First-principles data

orthorhombic K2Te3 (Cmc21) was studied in HSE06, where its computed bandgap equals 1.06 eV. Within HSE06, monoclinic Zr2Te3Cl4 (Cm) is found to have a computed bandgap of 1.92 eV. Within HSEsol, K2AgBi (Cmcm) is found to have a computed bandgap of 1.29 eV. orthorhombic MgLi2Br4 (Cmmm) was studied in HSE06, where its computed bandgap equals 5.80 eV. trigonal Bi2Mg2Ca (P-3m1) was studied in HSE06, where its computed bandgap equals 1.09 eV. Within r²SCAN+rVV10, trigonal RhSeCl (P-3m1) is found to have a computed bandgap of 0.88 eV. As measured, RhSeCl (P63mc) has a band gap of 1.4 eV (powder, 295 K, transmission EELS onset). cubic PbRb2Cl6 (Fm-3m) was studied in r2SCAN, where its computed bandgap equals 1.58 eV. Within DD-r²SCANH with spin-orbit coupling, monoclinic GaSrBO4 (Cc) is found to have a computed bandgap of 7.41 eV. Within HSE06, orthorhombic SbN (Pnma) is found to have a computed bandgap of 1.73 eV. Within HSE06, tetragonal Cu2BaSe2 (I4/mcm) is found to have a computed bandgap of 1.24 eV. Measurements on Cu2BaSe2 (Pnma) find an optical gap of 1.8 eV (roughly, at room temperature, by optical transmission and diffuse reflectance, on a polycrystal). tetragonal SnMgTl2Te4 (I-42m) was studied in HSEsol, where its computed bandgap equals 0.80 eV. LaTi2Be9 (R-3m) was studied in PBE, where its computed bandgap equals 0.00 eV. Within HSE06, cubic Be4RuSi (F-43m) is found to have a computed bandgap of 0.12 eV. Within PBE, monoclinic Ti9O (C2/m) is found to have a computed bandgap of 0.00 eV. NaLi2N3 (Pmmm) was studied in r2SCAN, where its computed bandgap equals 0.00 eV. monoclinic AuTlI3 (C2/m) was studied in r²SCAN+rVV10, where its computed bandgap equals 0.69 eV. Within HSE06+D3, PbLu2Se4 (I41/amd) is found to have a computed bandgap of 1.64 eV. Within r²SCAN+rVV10, tetragonal ZnCuNi2 (I4/mmm) is found to have a computed bandgap of 0.00 eV. cubic PtMgNaH6 (F-43m) was studied in r2SCAN, where its computed bandgap equals 0.00 eV. Within HSE06 with spin-orbit coupling, trigonal In2MgS4 (P3m1) is found to have a computed bandgap of 0.47 eV. trigonal CoLiRb2Br6 (P-3m1) was studied in HSE06, where its computed bandgap equals 2.47 eV. Within HSE06, tetragonal AlPbF5 (P4/nmm) is found to have a computed bandgap of 5.80 eV. Within HSE06, LuHf2TaO8 (C2) is found to have a computed bandgap of 5.34 eV. trigonal Rh2CuLiTe4 (P-3m1) was studied in r2SCAN, where its computed bandgap equals 0.00 eV.